Computed values

- Li$_{2}$PbMnCl$_{6}$ (P$\bar{1}$), magnetic moments in a 120° spiral: PBEsol+U largest spin moment on one atom 4.444 μB, energy relative to the parallel start -1.219 meV per Mn atom
- C$_{4}$HN$_{5}$ (P2$_{1}$/c), under uniaxial strain of +1.5% in the [100] direction, other dimensions fixed: evGW0@r2SCAN calculated smallest direct gap 7.299 eV
- Sc$_{2}$Te$_{2}$ClBr (Cm): MS-PBEl calculated smallest direct gap 2.358 eV
- ZnAl2Se2S2 (P-4): TASK mean electron mass 0.38 m_e
- IrCo$_{2}$RuSi$_{4}$ (Pmmm): optB88-vdW density of states within about 0.2 eV of the Fermi level 0.459 states/eV per atom
- LaNi2S4 (I41/a), spins alternating (110) planes: DFT (r2SCAN) density of states within about 0.4 eV of the Fermi level 0.532 states/eV per atom, spin polarisation near the Fermi level -27.87 %, largest spin moment on one atom 0.733 μB
- Mg5Pd4Ni (P4/mmm): DFT-PBEsol energy of formation -0.58 eV/atom
- Ga$_{2}$AlN$_{2}$Sb (P3m1): LDA+SOC density of states within about 0.2 eV of the Fermi level 0.191 states/eV per atom
- MnAgCuAl (F$\bar{4}$3m): MACE-MPA-0 (machine-learned potential) lowest optical phonon at the zone centre (negative if imaginary) 110.9 cm⁻¹
- cubic perovskite SrNbO$_{3}$, ε$_{biax}$ = -0.8% in the (111) plane: LAK density of states within about 0.2 eV of the Fermi level 0.243 states/eV per atom
- V$_{4}$Ga$_{2}$GeC (P$\bar{3}$m1): SevenNet-l3i5 (machine-learned potential) bulk modulus 166 GPa
- Bi (Pnma), input space group Pnma, No. 62: DFT-PBEsol volume 33.2 Å³/atom; vs measured: Bi (R-3m): volume = 35.39 Å³/atom (diffraction)
- Sn$_{3}$GeSe$_{4}$ (R3m): DFT (LDA) (remark: doubtful: it includes the strain energy of another functional's geometry) energy of formation -0.37 eV/atom
- Hf$_{3}$Al (Pm$\bar{3}$n), keeping the Nb$_{3}$Al lattice: SG4 density of states within about 0.2 eV of the Fermi level 0.991 states/eV per atom
- In$_{2}$CdTe$_{2}$ (P2$_{1}$/m): SCAN+rVV10 density of states within about 0.2 eV of the Fermi level 0.296 states/eV per atom
- BaSr$_{2}$Ca$_{3}$ (P4/mmm), ε$_{biax}$ = +2% in the (100) plane: DFT (r2SCAN) calculated band gap 0.00 eV